Computed values

BAs (Fmm2), 2D sheet, 2-layer by hybrid DFT (HSE06) (remark: doubtful: the cell's symmetry or starting geometry may have kept it from a lower structure) -> theoretical VBM–CBM gap 0.9 eV; vs observed: bulk BAs (cubic (zinc blende), F-43m): band gap = 1.82 eV (single crystal, 300 K, UV-visible absorption)
AuZr₂ (I4/mmm), (001) surface, d_slab = 11.4 Å by LDA (VWN) -> theoretical VBM–CBM gap 0.0 eV
Al3Ga3AsP5 (Cm) by r²SCAN+D3(BJ) -> theoretical VBM–CBM gap 1.8 eV
Heusler LiNi₂Sn, (110) surface, d_slab = 10.6 Å by DFT-PBE -> theoretical VBM–CBM gap 0.0 eV
Ba₂ZrTiO₆ (Fm3̄m) by WC -> theoretical VBM–CBM gap 2.4 eV; vs observed: Ba2ZrTiO6 (alloy, Pm-3m): band gap = 3.3 eV (diffuse reflectance)
BeZn₂S₃ (P3m1) by HSE06@PBE -> theoretical VBM–CBM gap 4.0 eV
InGa₃As₄ (Cm), (010) surface, d_slab = 10.4 Å by WC -> theoretical VBM–CBM gap 0.9 eV; vs observed: In0.25Ga0.75As (alloy, F-43m): band gap = 1.18 eV (film, strained on GaAs, optical measurement)
Zn₂STe (R3m), (112̄0) surface, d_slab = 6.1 Å by PBE0@PBE -> theoretical VBM–CBM gap 3.3 eV; vs observed: bulk ZnS0.5Te0.5 (alloy): band gap = 2.36 eV
antifluorite K₂O, (110) surface, d_slab = 11.2 Å by DFT-PBEsol -> theoretical VBM–CBM gap 1.2 eV
Zn₂NCl (P3m1) by r²SCAN+D3(BJ) -> theoretical VBM–CBM gap 0.3 eV; vs observed: Zn2NCl (Pna21): band gap = 3.21 eV
PdNiSi₂ (Pmn2₁), (010) surface, d_slab = 16.1 Å by DFT-PBEsol -> theoretical VBM–CBM gap 0.0 eV
PbTiO₃ (R3m) by hybrid DFT (HSE06) -> theoretical VBM–CBM gap 3.6 eV
wurtzite AlP, (112̄0) surface, d_slab = 5.8 Å by PBE0@PBE -> theoretical VBM–CBM gap 2.7 eV; vs observed: bulk AlP (F-43m): band gap = 2.4 eV (300 K)
TiSi2, (010) film, about 8 Å thick, with Al for the outermost Si by AM05 -> theoretical VBM–CBM gap 0.0 eV
TiWCN (P3m1) by hybrid DFT (HSE06) -> theoretical VBM–CBM gap 0.0 eV
Mg4TeSe3 (R3m) by hybrid DFT (HSE06) -> theoretical VBM–CBM gap 2.4 eV